Simulation summary

Compound & Symmetry & System & Functional & Remark & Volume per atom [A^3/atom] & measured \\
\hline
La6AsP2Sb3 & C2/m & - & HSE06 hybrid DFT & - & 31 & - \\
Ni4TiGe3 & Im-3m & - & optB86b-vdW & - & 13 & - \\
Sc2InAl3N6 & Pm & - & r2SCAN meta-GGA & - & 10 & - \\
TiCu$_{2}$Al$_{2}$ & I4/mmm, No. 139 & - & r²SCAN+rVV10 & - & 14 & - \\
Te$_{2}$Se & P6$_{3}$mc, No. 186 & uniaxial [1$\bar{1}$00] strain of +3% & HSE06+D3 & - & 30 & - \\
Ta$_{2}$PtAl$_{3}$ & P6$_{3}$/mmc, No. 194 & - & HSE06 hybrid DFT & - & 15 & - \\
TaFePtPd & I$\bar{4}$m2, No. 119 & under biaxial strain of +2% in the (001) plane & r2SCAN meta-GGA & - & 15 & - \\
Ca$_{2}$Pd$_{3}$Si & R$\bar{3}$m, No. 166 & under biaxial strain of -1% in the (11$\bar{2}$0) plane & HSE06 hybrid DFT & - & 18 & - \\
ScInZn$_{2}$Rh$_{2}$O$_{8}$ & C2/m, No. 12 & - & r2SCAN meta-GGA & - & 12 & - \\
BaSnTeO$_{6}$ & P$\bar{6}$c2, No. 188 & - & r²SCAN+D3(BJ)-ATM & - & 16 & - \\
PbGe3Si2N8 & R3m & - & DFT (PBEsol) & - & 10 & - \\
CsAlO$_{2}$ & I4$_{1}$/amd, No. 141 & - & DFT (PBEsol) & - & 17 & CsAlO2 (Fd-3m): volume = 16.60 Å³/atom (diffraction) \\
B1 BaTe & - & - & DFT-LDA & - & 40 & volume = 42.62 Å³/atom (diffraction) \\
Sn$_{7}$Ge$_{4}$Si & P3m1, No. 156 & under biaxial strain of +1.6% in the (0001) plane & GFN1-xTB (tight binding) & - & 30 & - \\
SbAs$_{3}$O$_{4}$F$_{4}$ & P1, No. 1 & - & HSE06+D3(BJ) & - & 17 & - \\
LaCu$_{2}$P$_{2}$ & I4/mmm, No. 139 & - & HSE06 hybrid DFT & - & 17 & - \\
Zr$_{2}$AlC & C2/m, No. 12 & - & HSE03 & - & 17 & - \\
Ti$_{2}$AlC & R$\bar{3}$m, No. 166 & - & TM & - & 14 & - \\
Mg3ZnO4 & P-6m2 & +3% uniaxial strain along [11-20] & r2SCAN meta-GGA & - & 11 & - \\
Cd$_{4}$S$_{3}$Se & P3m1, No. 156 & - & DFT (PBEsol) & - & 26 & - \\
InAg2Sb & R-3m & - & HSE06 hybrid DFT & doubtful: it relaxed to a cell whose proportions differ from the given one's by over 8% & 22 & - \\
BaCa3S4 & P4/mmm & - & CAM-B3LYP+SOC & - & 26 & - \\
La$_{2}$AgGa$_{3}$ & P3m1, No. 156 & - & HSE06 hybrid DFT & - & 24 & - \\
RbSrMg4 & F-43m & - & DFT-LDA & - & 31 & - \\
CuAuCdGeS3Te & P1 & at 1 GPa & MACE-MPA-0 (machine-learned potential) & - & 23 & - \\
Au$_{3}$Ag & Pmm2, No. 25 & - & MACE-MPA-0 (machine-learned potential) & - & 18 & - \\
BaMgTe$_{2}$ & Pnma, No. 62 & - & r2SCAN meta-GGA & - & 37 & - \\
ZrV$_{2}$N & P4/nmm, No. 129 & - & HSE06 hybrid DFT & - & 13 & - \\
GaSi$_{5}$ & P$\bar{6}$m2, No. 187 & - & DFT (PBEsol) & - & 15 & - \\
NbOIBr & P1, No. 1 & - & r²SCAN+D3(BJ) & - & 26 & - \\
BaCaO2 & P4/mmm & - & HSE06 hybrid DFT & - & 18 & - \\
chalcopyrite MgSiN$_{2}$ & - & - & DFT-LDA & - & 10 & - \\